Simulation summary

Compound	Symmetry	Case	Functional	Result	experiment
talc-1A (Mg3Si4O12H2)	-	-	r²SCAN+rVV10	V/N 10.6 Å3/atom	volume 10.80 Å³/atom (diffraction)
inverse perovskite PbBa3O	Pm-3m, no. 221	-	r²SCAN+rVV10	calculated energy band gap 0.00 eV	-
Ca3Ni2O7	Cmc21	-	r²SCAN+U	mass density 4.42 g/cm3; energy relative to competing phases 76 meV per atom; N(EF) 0.14 per eV per atom	-
Al9Co8Ti13	R3m, no. 160	(10-11) surface	r²SCAN	r2SCAN E_ads(NH3, molecular) -1.33 eV	-
Mo3Zn2K2O12	P2_1/c, no. 14	-	r²SCAN+U	incompressibility 39 GPa	-
Rh4Zn3Al	P4/mmm	-	r²SCAN	r²SCAN adsorption energy of H -0.78 eV; r²SCAN adsorption energy of S -1.783 eV; r2SCAN adsorption energy of H relative to that of S 1.00 eV	-
titanium monosulphide	P6_3/mmc, no. 194	(10-12) surface	GGA-PBEsol	surface energy σ 1.42 J m⁻²	-
scheelite-type barium tungsten oxide	-	(001) surface	HSE06, as a correction to r²SCAN+rVV10	ionization potential from the HSE06 hybrid functional 8.09 eV; EA (HSE06) 1.77 eV	-
Zn4Pt2Th	I4/mmm, no. 139	-	r²SCAN	formation energy -0.51 eV per atom	-
Ir3MoTi4	I4/mmm, no. 139	-	r²SCAN	formation energy -0.86 eV per atom	-
Au2Pd5Ta	I4/mmm, no. 139	Be_i center	r²SCAN	binding energy of a single interstitial Be atom -0.45 eV; volume change on inserting one Be atom 11.8 Å3; ΔM_tot of the cell on adding one Be atom 0.00 Bohr magnetons	-
η-carbide Co2W4C	-	-	r²SCAN	magnetization M 0.27 μB/atom	-
Ti2NaSbO6	P4mm, no. 99	V_O (q = 0) center, O-rich conditions	r²SCAN	E_f 5.00 eV	-
MoSn2O6	P4_2/mnm, no. 136	-	r²SCAN	max. atomic moment 1.06 Bohr magnetons; spontaneous magnetization 0.00 T; energy gain of the FM state over the most stable alternative spin configuration -15 meV per magnetic atom	-
LiGeTe2	P-1	-	r²SCAN	mass density 4.73 g/cm3; energy relative to competing phases -15 meV per atom; E_coh 2.99 eV per atom	LiGeTe2 (triclinic): density 4.9 g/cm³ (X-ray density)
Pt3YP	P4mm, no. 99	-	r²SCAN	elastic shear modulus 72 GPa; tensile modulus 191 GPa	-